Calculated properties

1. AlIn$_{4}$P$_{4}$Sb (No. 44), at 2 GPa: MGGAC onset of strong absorption (10 per μm) 3.050 eV, reflectance at 589 nm 27.32 %, refractive index at 589 nm 3.186, refractive index at 193 nm 1.553, extinction coefficient at 193 nm 2.565
2. BaAl2ZrO6 (R-3): TASK onset of strong absorption (10 per μm) 6.403 eV, reflectance at 589 nm 6.732 %, refractive index at 589 nm 1.701, extinction coefficient at 589 nm 0.000, refractive index at 193 nm 2.249, extinction coefficient at 193 nm 0.161
3. In2Al6Sb5As3 (P3m1), -1.5% biaxial strain in the (0001) plane: DFT (r2SCAN) onset of strong absorption (10 per μm) 2.540 eV, reflectance at 589 nm 33.48 %, refractive index at 589 nm 3.736, extinction coefficient at 589 nm 0.188, refractive index at 193 nm 1.088, extinction coefficient at 193 nm 2.410
4. lead magnesium tungstate (No. 14): DFT (r2SCAN) onset of strong absorption (10 per μm) 3.396 eV, reflectance at 589 nm 21.33 %, refractive index at 589 nm 2.716, extinction coefficient at 589 nm 0.000, refractive index at 193 nm 2.198, extinction coefficient at 193 nm 1.388
5. GaInS$_{2}$Se (No. 36): B1WC onset of strong absorption (10 per μm) 3.343 eV, reflectance at 589 nm 21.74 %, refractive index at 589 nm 2.747, extinction coefficient at 589 nm 0.000, refractive index at 193 nm 2.815, extinction coefficient at 193 nm 1.818
6. magnesium sesquicarbide (No. 58), at 12 GPa: mTASK onset of strong absorption (10 per μm) 4.058 eV, reflectance at 589 nm 16.31 %, refractive index at 589 nm 2.355, extinction coefficient at 589 nm 0.000, refractive index at 193 nm 1.738, extinction coefficient at 193 nm 1.768
7. Al$_{4}$Ga$_{4}$P$_{5}$As$_{3}$ (No. 25), at 8 GPa: PBEsol+D3(BJ) onset of strong absorption (10 per μm) 2.958 eV, reflectance at 589 nm 31.68 %, refractive index at 589 nm 3.574, extinction coefficient at 589 nm 0.051, refractive index at 193 nm 1.379
8. Sr$_{4}$GeSeBr$_{2}$ (No. 10): r2SCAN+D3(BJ) onset of strong absorption (10 per μm) 1.417 eV, reflectance at 589 nm 22.51 %, refractive index at 589 nm 2.517, extinction coefficient at 589 nm 0.790, refractive index at 193 nm 1.883, extinction coefficient at 193 nm 0.974
9. SnInO$_{3}$ (No. 162), (0001) in-plane biaxial strain of -2.4%: mTASK onset of strong absorption (10 per μm) 3.879 eV, reflectance at 589 nm 9.759 %, refractive index at 589 nm 1.909, extinction coefficient at 589 nm 0.000, refractive index at 193 nm 1.896, extinction coefficient at 193 nm 0.602
10. carbon dioxide (No. 136), at 4 GPa: HSE06+D3 onset of strong absorption (10 per μm) 9.718 eV, reflectance at 589 nm 4.614 %, refractive index at 589 nm 1.547, extinction coefficient at 589 nm 0.000, refractive index at 193 nm 1.685, extinction coefficient at 193 nm 0.000 [observed: CO2 (solid, Pa-3) at ambient pressure: refractive index 1.41 (at 589 nm)]
11. Al$_{2}$K$_{2}$Se$_{3}$S (No. 6), at the lattice parameters of Rb$_{2}$Al$_{2}$Se$_{3}$S: DFT (PBEsol) onset of strong absorption (10 per μm) 3.774 eV, reflectance at 589 nm 13.59 %, refractive index at 589 nm 2.168, extinction coefficient at 589 nm 0.000, refractive index at 193 nm 1.995, extinction coefficient at 193 nm 1.824
12. PbBF$_{5}$ (No. 31), at the lattice parameters of BaBF$_{5}$: HSE12 onset of strong absorption (10 per μm) 7.550 eV, reflectance at 589 nm 4.557 %, refractive index at 589 nm 1.543, extinction coefficient at 589 nm 0.000, refractive index at 193 nm 1.773, extinction coefficient at 193 nm 0.000
13. Ge2TeS3 (C2), +0.5% uniaxial strain along [010]: DFT (r2SCAN) onset of strong absorption (10 per μm) 2.498 eV, reflectance at 589 nm 25.62 %, refractive index at 589 nm 3.050, extinction coefficient at 589 nm 0.014, refractive index at 193 nm 1.991, extinction coefficient at 193 nm 1.540
14. NaCuIn2Se4 (C2): Hartree-Fock onset of strong absorption (10 per μm) 7.964 eV, reflectance at 589 nm 9.476 %, refractive index at 589 nm 1.889, extinction coefficient at 589 nm 0.000, refractive index at 193 nm 2.146, extinction coefficient at 193 nm 0.000
15. HgAg$_{2}$SiS$_{4}$ (No. 31), (001) in-plane biaxial strain of -1.5%: hybrid DFT (HSE06) onset of strong absorption (10 per μm) 3.286 eV, reflectance at 589 nm 19.60 %, refractive index at 589 nm 2.588, extinction coefficient at 589 nm 0.044, refractive index at 193 nm 2.425, extinction coefficient at 193 nm 1.221
16. Al4As3Sb (I212121): DFT (r2SCAN) onset of strong absorption (10 per μm) 2.842 eV, reflectance at 589 nm 30.23 %, refractive index at 589 nm 3.441, extinction coefficient at 589 nm 0.062, refractive index at 193 nm 1.238, extinction coefficient at 193 nm 2.603
17. ZrCu$_{3}$LiTe$_{4}$ (No. 215), [001]–[110] shear strain: +2.4%: hybrid DFT (HSE06) onset of strong absorption (10 per μm) 2.870 eV, reflectance at 589 nm 24.86 %, refractive index at 589 nm 2.989, extinction coefficient at 589 nm 0.000, refractive index at 193 nm 2.093, extinction coefficient at 193 nm 1.658
18. Sc$_{2}$BaTe$_{4}$O$_{12}$ (No. 2): mBEEF onset of strong absorption (10 per μm) 4.239 eV, reflectance at 589 nm 11.47 %, refractive index at 589 nm 2.024, extinction coefficient at 589 nm 0.000, refractive index at 193 nm 2.234, extinction coefficient at 193 nm 1.202
19. Al$_{2}$Tl$_{2}$Se$_{3}$S (No. 6): hybrid DFT (HSE06) onset of strong absorption (10 per μm) 3.565 eV, reflectance at 589 nm 20.30 %, refractive index at 589 nm 2.640, extinction coefficient at 589 nm 0.000, extinction coefficient at 193 nm 1.917
20. Hg$_{3}$BeTeS$_{3}$ (No. 38): hybrid DFT (HSE06) onset of strong absorption (10 per μm) 2.649 eV, reflectance at 589 nm 23.17 %, refractive index at 589 nm 2.831, extinction coefficient at 589 nm 0.249, refractive index at 193 nm 2.268, extinction coefficient at 193 nm 1.554
21. HfBaSe$_{3}$ (No. 38): hybrid DFT (HSE06) onset of strong absorption (10 per μm) 1.789 eV, reflectance at 589 nm 31.44 %, refractive index at 589 nm 3.372, extinction coefficient at 589 nm 0.749, refractive index at 193 nm 1.846, extinction coefficient at 193 nm 1.256
22. copper zinc germanium sulfide (No. 40): DFT (r2SCAN) onset of strong absorption (10 per μm) 1.712 eV, reflectance at 589 nm 27.23 %, refractive index at 589 nm 3.003, extinction coefficient at 589 nm 0.693, refractive index at 193 nm 2.719, extinction coefficient at 193 nm 1.584 [observed: Cu2ZnGeS4 (I-4): refractive index 2.65 (at 886 nm, variable-angle spectroscopic ellipsometry)]
23. PbMgP$_{2}$ (No. 122), +0.8% strain applied along the [001] axis: DFT (PBEsol) onset of strong absorption (10 per μm) 1.299 eV, reflectance at 589 nm 35.61 %, refractive index at 589 nm 3.258, extinction coefficient at 589 nm 1.453, refractive index at 193 nm 1.359, extinction coefficient at 193 nm 2.339
24. TiAu$_{2}$K$_{2}$Se$_{4}$ (No. 21), at the lattice parameters of K$_{2}$Ag$_{2}$TiSe$_{4}$: hybrid DFT (HSE06) onset of strong absorption (10 per μm) 2.667 eV, reflectance at 589 nm 21.97 %, refractive index at 589 nm 2.764, extinction coefficient at 589 nm 0.005, refractive index at 193 nm 1.859, extinction coefficient at 193 nm 1.200
25. KCO2H (Cmcm), -1% biaxial strain in the (100) plane: DFT (r2SCAN) onset of strong absorption (10 per μm) 6.032 eV, reflectance at 589 nm 4.852 %, refractive index at 589 nm 1.565, extinction coefficient at 589 nm 0.000, refractive index at 193 nm 2.015, extinction coefficient at 193 nm 0.688
26. NaLiHfTeO6 (R3): mBJ onset of strong absorption (10 per μm) 5.915 eV, reflectance at 589 nm 6.522 %, refractive index at 589 nm 1.686, extinction coefficient at 589 nm 0.000, refractive index at 193 nm 1.803, extinction coefficient at 193 nm 0.469
27. SnGe$_{3}$Se$_{3}$Te (No. 38), (100) in-plane biaxial strain of -1%: r2SCAN0 onset of strong absorption (10 per μm) 1.389 eV, reflectance at 589 nm 63.34 %, refractive index at 589 nm 6.759, extinction coefficient at 589 nm 3.680, refractive index at 193 nm 0.957, extinction coefficient at 193 nm 2.067
28. AlScGa$_{4}$Y$_{2}$N$_{8}$ (No. 38): DFT (r2SCAN) onset of strong absorption (10 per μm) 3.493 eV, reflectance at 589 nm 20.28 %, refractive index at 589 nm 2.639, extinction coefficient at 589 nm 0.000, refractive index at 193 nm 2.307, extinction coefficient at 193 nm 1.738
29. Al2SbP (I-42d), at 2 GPa: hybrid DFT (HSE06) onset of strong absorption (10 per μm) 3.066 eV, reflectance at 589 nm 27.22 %, refractive index at 589 nm 3.180, extinction coefficient at 589 nm 0.075, refractive index at 193 nm 1.530, extinction coefficient at 193 nm 2.808
30. ZnCd$_{3}$S$_{4}$ (No. 166), at 4 GPa: DFT (r2SCAN) onset of strong absorption (10 per μm) 3.097 eV, reflectance at 589 nm 26.16 %, refractive index at 589 nm 3.094, extinction coefficient at 589 nm 0.014, refractive index at 193 nm 1.667, extinction coefficient at 193 nm 2.086
31. β-tin monosulfide, -1.6% strain applied along the [010] axis: r2SCAN+rVV10 onset of strong absorption (10 per μm) 1.403 eV, reflectance at 589 nm 49.99 %, refractive index at 589 nm 5.175, extinction coefficient at 589 nm 1.806, refractive index at 193 nm 1.260, extinction coefficient at 193 nm 2.146 [observed: unstrained SnS (orthorhombic): refractive index 3.6 (single crystal, infrared, extrapolated to zero wavelength, excluding lattice and free-carrier parts, infrared reflection)]
32. Be$_{3}$Pb$_{3}$S$_{2}$Se$_{4}$ (No. 8): DFT (r2SCAN) onset of strong absorption (10 per μm) 2.430 eV, reflectance at 589 nm 28.69 %, refractive index at 589 nm 3.268, extinction coefficient at 589 nm 0.340, refractive index at 193 nm 1.805, extinction coefficient at 193 nm 1.930